Calculations on InN ((101̄0) plane strained biaxially by +3%) with GFN1-xTB (tight binding) (remark: without LO-TO splitting) yield a highest optical phonon frequency at Γ of 419 cm-1. Experimentally, InN (F-43m) has a highest zone-centre phonon of 457 cm⁻¹ (film, Raman scattering). Calculations on B-Nb₂O₅ with HSE06@PBE yield a calculated E_g of 4.48 eV. Measurements on Nb2O5 (amorphous) find a band gap of 3.4 eV. Calculations on ice VIII (H₂O) (sheared by +1.8% between the [110] and [001] axes) with SevenNet-0+D3(BJ) (machine-learned potential) yield a ΔE vs. the undeformed cell of 0.059 meV/atom and a shear stress of 0.167 GPa. Calculations on GaB2N2As [P3m1] (at 10 GPa) with DFT (PBE) yield a density of states N(E) averaged over approximately E_F ± 0.2 eV of 0.048 states/eV per atom. With DFT (PBEsol), we obtain for Fe7Co [Pmmm] (remark: doubtful) a density of states N(E) averaged over approximately E_F ± 0.2 eV of 1.260 states/eV per atom, a spin polarization around the Fermi energy of -1.13 % and a maximum site-projected spin moment of 1.880 Bohr magnetons. With DFT (LDA), we obtain for Nb₂VCN₂ [P3̄m1, #164] a density of states N(E) averaged over approximately E_F ± 0.2 eV of 0.631 states/eV per atom and a maximum site-projected spin moment of 0.000 Bohr magnetons. With PBE+U, we obtain for Li₃FeAs₂O₈ [C2/c, #15] a maximum site-projected spin moment of 4.320 Bohr magnetons. With PBE+D3(BJ), we obtain for ZrVS₂Se₂ [Pm, #6] ([001] axis strained uniaxially by -1%) a V/N of 20.0 Å^3/atom. With PET-OMat-S (machine-learned potential), we obtain for Ga₂AlP₂Sb [P3m1, #156] a C44 of 32.08 GPa, a ν_VRH of 0.253, a H_V (empirical estimate) of 5.548 GPa, a polycrystalline longitudinal sound velocity of 5.204 km/s, a polycrystalline transverse sound velocity of 2.994 km/s and a Debye temperature (elastic) of 344.9 K. Calculations on Ca3VO4 [Pm-3m] with DFT (PBEsol) yield a bulk modulus K of 130 GPa. Calculations on HgY [Pm-3m] with DFT (LDA) yield a density of states N(E) averaged over approximately E_F ± 0.2 eV of 1.101 states/eV per atom, an average band velocity magnitude at E_F of 3.417 10⁵ m/s, an isotropic shear modulus μ (Hill approximation) of 27.94 GPa, an E_VRH of 75.14 GPa, a C11 of 101.9 GPa and a C12 of 70.07 GPa. With PBE+D4, we obtain for ordered Cd₀.₅Zn₀.₅S [R3m, #160] a V/N of 22.3 Å^3/atom. With DFT (PBEsol), we obtain for CaZn2P2 [P-3m1] (+2% biaxial strain in the (0001) plane) (remark: doubtful) a total (electronic + ionic) dielectric constant of 19.8. With HSE06@PBE, we obtain for MgZn₂O₃ [P6₃mc, #186] a calculated minimum direct band gap of 3.189 eV. In experiments on MgZn2O3 (alloy, P63mc), the band gap is 3.99 eV (film, optical transmission). With DFT (r2SCAN), we obtain for RbTe₂Se₆ [R3̄m, #166] (at a pressure of 3 GPa) a calculated E_g of 0.00 eV. With DFT (PBEsol), we obtain for In₂GaAlSb₄ [Pmm2, #25] ((001) plane strained biaxially by -1%) a V/N of 31.3 Å^3/atom. Calculations on Ni2CuZn3 [P4/mmm] (+2% biaxial strain in the (110) plane) with PET-OMat-S (machine-learned potential) yield a V/N of 12.6 Å^3/atom. Calculations on NaLiNb₂O₆ [R3, #146] ((0001) plane strained biaxially by +2.4%) with mBJ (remark: doubtful) yield a directional harmonic mean hole mass ⟨1/m_h*⟩⁻¹ of 4.022 m_0. With DFT (PBEsol), we obtain for AgCu₂Sn [Amm2, #38] ((100) plane strained biaxially by +1.5%) (remark: doubtful) an out-of-plane strain normal to (100) of -1.716 %. Calculations on PbH₂GeO₄ [I4̄2d, #122] with mBJ (remark: doubtful) yield a directional harmonic mean hole mass ⟨1/m_h*⟩⁻¹ of 2.207 m_0. With r2SCANh+SOC, we obtain for ThO₂ [Fm3̄m, #225] ((001) in-plane biaxial strain of +2%, no out-of-plane cell relaxation) a calculated E_g of 5.70 eV. Measurements on unstrained ThO2 (fluorite (cubic), Fm-3m) find a band gap of 5.4 eV (single crystal, spectroscopic ellipsometry). Calculations on monoclinic CoSb₂ [P2₁/c, #14] (uniaxially strained by +1% along [100], zero transverse strain) with PET-MAD-S 1.6 (machine-learned potential) yield a ΔE vs. the undeformed cell of 1.225 meV/atom and a uniaxial stress σ (positive in tension) of 1.934 GPa. With DFT (r2SCAN), we obtain for PbCdS2 [R3m] a directional harmonic mean hole mass ⟨1/m_h*⟩⁻¹ of 0.993 m_0. Calculations on BaSrHf2O6 [P4/mmm] (-2.4% uniaxial strain along [110]) with DFT (PBEsol) yield a V/N of 13.8 Å^3/atom. Calculations on RbHgBr₃ [Pm3̄m, #221] with DFT (PBE) yield a density of states N(E) averaged over approximately E_F ± 0.2 eV of 0.128 states/eV per atom, an isotropic shear modulus μ (Hill approximation) of 8.04 GPa, an E_VRH of 21.66 GPa, a C11 of 38.90 GPa, a C12 of 15.87 GPa and a C44 of 6.30 GPa. Calculations on Pb₅Zr₃Sn₂O₁₅ [R3m, #160] with DFT (PBEsol) (remark: doubtful) yield a directional harmonic mean hole mass ⟨1/m_h*⟩⁻¹ of 1.928 m_0. Calculations on 1T-GeS₂ [P3̄m1, #164] with PBE+D3(BJ) yield a V/N of 19.3 Å^3/atom. In experiments on GeS2 (I-42d), the volume is 22.88 Å³/atom (diffraction). With SevenNet-l3i5+D3(BJ) (machine-learned potential), we obtain for Cd₅HgSe₆ [Cm, #8] ([100] axis strained uniaxially by -2.4%) a ΔE vs. the undeformed cell of 1.832 meV/atom and a uniaxial stress σ (positive in tension) of -0.828 GPa. Calculations on Na₂PtO₂ [Immm, #71] ((001) plane strained biaxially by -1.2%) with PET-OMAD-S (machine-learned potential) yield a lowest optical-branch frequency at the BZ center (negative for an imaginary mode) of 127.2 cm-1. Calculations on cubic PbTiO3 [Pm-3m] with optB88-vdW yield an isotropic shear modulus μ (Hill approximation) of 92.76 GPa, an E_VRH of 236.1 GPa, a C11 of 283.5 GPa, a C12 of 118.2 GPa and a C44 of 100.2 GPa. In experiments on it, the C11 is 234 GPa (cubic paraelectric, 783 K) and the C44 is 62 GPa (cubic paraelectric, 783 K). In experiments on PbTiO3 (P4mm), the Young's modulus is 81 GPa (298 K). Calculations on CuGaS₂ [P4/mmm, #123] ([001] axis strained uniaxially by +2%) with DFT (PBEsol) yield a unit-cell edge length a of 3.513 Å, a c-axis length of 5.009 Å, a density of 5.302 g/cc, an avg. NN distance r_NN of 2.484 Å, a shortest bond length from Ga to its first coordination sphere of 2.484 Å and a maximum distance from Ga to its first-shell neighbors of 2.504 Å. In experiments on unstrained CuGaS2 (gallite, I-42d), the density is 4.4 g/cm³ (calculated from lattice constants, X-ray cell). Calculations on Ru₂PtNiGe₄ [Pm, #6] ((001) plane strained biaxially by +0.8%) with DFT (PBE) yield a V/N of 15.2 Å^3/atom.